Computed values

As measured, Ag3AsO4 (P-43n) has an optical gap of 1.55 eV (from a Tauc plot for direct transitions, at an unstated temperature, by diffuse reflectance, on a powder). According to HSE06, silver arsenate (Ag3AsO4) [No. 161] (-0.5% [11-20] uniaxial strain) has a computed bandgap energy of 1.29 eV.
According to r²SCAN, AlCo3Ta2 [No. 65] has a computed bandgap energy of 0.00 eV.
At the HSE06 level, Ca2MgHgBi4 [I-4m2] shows a computed bandgap energy of 0.00 eV.
At the r²SCAN level, Au3C6N6PdRb [No. 149] shows a computed bandgap energy of 0.00 eV.
Experiment gives SnS2 (P-3m1) an optical gap of 2.29 eV (300 K, piezoreflectance). According to DD-r2SCANH, tin disulfide (SnS2) [No. 227] has a computed bandgap energy of 2.31 eV.
In the lab, NNbO2Sr (perovskite) shows an optical gap of 1.8 eV. According to r²SCAN, NNbO2Sr [No. 46] has a computed bandgap energy of 1.84 eV.
At the TASK level, Cs2CuIrI6 [Fm-3m] shows a computed bandgap energy of 0.37 eV.
At the TPSSh level, CdGeK2Se4 [No. 82] shows a computed bandgap energy of 2.45 eV.
According to evGW0@r2SCAN, Bi2O4Sr [No. 12] has a computed bandgap energy of 3.86 eV.
At the BEEF-vdW level, Cd4Hg3S2Se5 [R3m] shows a computed bandgap energy of 0.00 eV.
According to LDA, BaFeO6Sb [No. 149] (without spin polarization) has a computed bandgap energy of 0.00 eV.
At the PBEsol level, Ba2PbSrTe4 [No. 10] shows a computed bandgap energy of 1.74 eV.
In experiments on unstrained ZnGeN2 (Pna21), the band gap is 3.2 eV (powder, diffuse reflectance at room temperature). According to optB88-vdW, beta-NaFeO2-type zinc germanium nitride (+1.5% [100] uniaxial strain) has a computed bandgap energy of 1.88 eV.
According to HSE06, SnZnSSe [P3m1] (+3% biaxial strain in the (0001) plane) has a computed bandgap energy of 1.21 eV.
At the PBEsol level, CSbTi2 [No. 194] shows a computed bandgap energy of 0.00 eV.
At the PBEsol+DMFT level, CoPd5 [P-6m2] (-0.8% biaxial strain in the (0001) plane) shows a computed bandgap energy of 0.00 eV.
According to TASK, CoRh3S4Sb4 [No. 146] has a computed bandgap energy of 1.00 eV.
According to PBEsol, C3Ge12Sn [No. 6] has a computed bandgap energy of 0.00 eV.
According to optB88-vdW, Nb3S8Ti [No. 164] (-2% (0001) biaxial strain) has a computed bandgap energy of 0.00 eV.
At the HSE06 level, Br2CdI4InRb [No. 5] (+1.5% biaxial (001) strain at constant perpendicular cell length) shows a computed bandgap energy of 2.93 eV.
At the PBE0 level, Ca2MgSbBi [Cmc21] shows a computed bandgap energy of 1.12 eV.
According to DD-r2SCANH+SOC, Au2PRbSe4 [No. 23] has a computed bandgap energy of 2.68 eV.
At the r²SCAN level, O8SnV3 [No. 3] (+1.5% (100) biaxial strain) shows a computed bandgap energy of 0.00 eV.
At the PBEsol+DMFT level, As6Cu4N12O [No. 217] (pressure: 9 GPa) shows a computed bandgap energy of 3.09 eV.